Simulation summary

ZrSeS [P3m1]
functional: DFT (r2SCAN)
calculated E_gap: 1.00 eV
experiment: ZrSeS (alloy, P-3m1): band gap 1.32 eV (optical absorption)

Al(TeO3)F [P3]
functional: DFT (r2SCAN)
calculated E_gap: 4.02 eV

NaGeBrF2 [P21/m]
functional: hybrid DFT (HSE06)
calculated E_gap: 4.02 eV

RbSm2CuSe4 [Cmcm]
functional: hybrid DFT (HSE06)
remark: 4f levels left out
calculated E_gap: 1.65 eV

PbSb2O6-type CaSb2O6 [P-31m]
functional: hybrid DFT (HSE06)
calculated E_gap: 4.82 eV
experiment: band gap 3.6 eV (layered structure)

Dy(OH)2Cl [P21/m]
functional: hybrid DFT (HSE06)
remark: 4f levels left out
calculated E_gap: 6.17 eV

Pb2SnCl6 [Pnma]
functional: hybrid DFT (HSE06)
calculated E_gap: 4.23 eV

Na2Zn3As2Te [P63mc]
functional: DD-r2SCANH with spin-orbit coupling
calculated E_gap: 1.39 eV

AlSi2O4(PO4) [P1]
functional: DFT (r2SCAN)
calculated E_gap: 6.00 eV

LaAgGeS4 [Ama2]
functional: r2SCAN+rVV10
calculated E_gap: 1.45 eV

SnGeI4 [Pmm2]
functional: hybrid DFT (HSE06)
calculated E_gap: 1.07 eV

CsBOF2 [Cmc21]
functional: hybrid DFT (HSE06)
calculated E_gap: 7.05 eV

Li2TiGeB2O8 [I-4]
functional: an optimally tuned hybrid with spin-orbit coupling
calculated E_gap: 7.35 eV

Na3AgS2 [Ibam]
functional: DD-r2SCANH with spin-orbit coupling
calculated E_gap: 4.30 eV

WSeBr4 [Cc]
functional: DD-r2SCANH with spin-orbit coupling
calculated E_gap: 2.20 eV

HfSe2S [P21/m]
functional: hybrid DFT (HSE06)
calculated E_gap: 1.14 eV

Li4CdP2 [Pmm2]
functional: hybrid DFT (HSE06)
calculated E_gap: 1.88 eV

Ba2ZnBr3Cl3 [P3]
functional: r2SCAN+rVV10
calculated E_gap: 3.96 eV

YB3O6 [P63/m]
functional: hybrid DFT (HSE06)
calculated E_gap: 6.05 eV

CuMgF5 [C2/c]
functional: hybrid DFT (HSE06)
calculated E_gap: 3.31 eV

Zn2BrF3 [P21]
functional: hybrid DFT (HSE06)
calculated E_gap: 4.50 eV

MgGaSn [F-43m]
functional: DFT-PBEsol
calculated E_gap: 0.00 eV

SbB5O8F2 [Cmc21]
functional: DFT (r2SCAN)
calculated E_gap: 5.40 eV

AgAuO2 [P21/c]
functional: DD-r2SCANH with spin-orbit coupling
calculated E_gap: 1.85 eV

Ba6N3H2I [P-3m1]
functional: G0W0 with spin-orbit coupling
calculated E_gap: 2.05 eV

MgInGaS4 [R3m]
functional: hybrid DFT (HSE06)
calculated E_gap: 2.04 eV

Sc3PtCd5 [P-6]
functional: DFT-PBEsol
calculated E_gap: 0.00 eV

CeRuBN [P4/nmm]
functional: DFT (r2SCAN)
calculated E_gap: 0.00 eV

RbAlF4 [Amm2]
functional: hybrid DFT (HSE06)
calculated E_gap: 9.18 eV

AgGaTeSe [Pna21]
functional: r2SCAN+rVV10
calculated E_gap: 0.97 eV

SrY5As4 [P-3m1]
functional: r2SCAN+rVV10
calculated E_gap: 0.00 eV

Li3Y2Co9O18 [C2/m]
functional: DFT (r2SCAN)
calculated E_gap: 1.87 eV